Simulation summary

Calculations on Bi3AsSe3O4 [Amm2] with PBEsol yield a computed band gap of 0.48 eV.

With HSE06, we obtain for Co6IrCu2Ru6 [Cm] (remark: not the ground state) a computed band gap of 0.00 eV.

With HSE12s+SOC, we obtain for TiTe2 (titanium(IV) telluride) [P63mc] a computed band gap of 0.00 eV. In the lab, TiTe2 (P-3m1) shows a band gap of 0 eV (metallic, no gap).

With HISS, we obtain for the (110) Al5CuNi3Ir surface [P4mm] (6.2 Å thick) a computed band gap of 0.00 eV.

With HSE03, we obtain for the (100) IrBa2O4 surface [I4/mmm] (10.0 Å thick) a computed band gap of 0.00 eV. In experiments on IrBa2O4 (I4/mmm), the band gap is 0.11 eV (film, 295 K, optical absorption edge).

With HSE06, we obtain for MgS2 [Pa-3] a computed band gap of 3.61 eV.

Calculations on the (11-20) Cu3Ni surface [P-6m2] (5.0 Å thick) with HSE06 yield a computed band gap of 0.00 eV. When bulk Cu0.75Ni0.25 (alloy, Fm-3m) is measured, the band gap is 0 eV (metallic, no gap).

With HSE06, we obtain for the (110) AlInSc2N4 surface [P4mm] (6.7 Å thick) a computed band gap of 2.12 eV.

Calculations on the (10-10) GaNiZr surface [P-62m] (11.8 Å thick) with r²SCAN yield a computed band gap of 0.00 eV.

With HSE06, we obtain for the (001) Al12Ti surface [Im-3] (7.6 Å thick) a computed band gap of 0.00 eV.

Calculations on the (100) NiPt4Fe4 surface [I4/mmm] (12.1 Å thick) with HSE06 yield a computed band gap of 0.00 eV.

With HSE06, we obtain for the (11-20) surface of SrMgCu2Ga2 [P-3m1] (8.5 Å film) a computed band gap of 0.00 eV.

Calculations on the (001) PbLa surface [I41/amd] (11.0 Å thick) with HSE06 yield a computed band gap of 0.00 eV.

Calculations on AlInSe3 [R3m] with TASK yield a computed band gap of 2.25 eV.

With PBEsol, we obtain for the (100) Hg3SSe2 surface [Cmc21] (12.8 Å thick) a computed band gap of 0.46 eV.

Calculations on Fe5Co [P-3m1] with PBEsol+DMFT yield a computed band gap of 0.00 eV.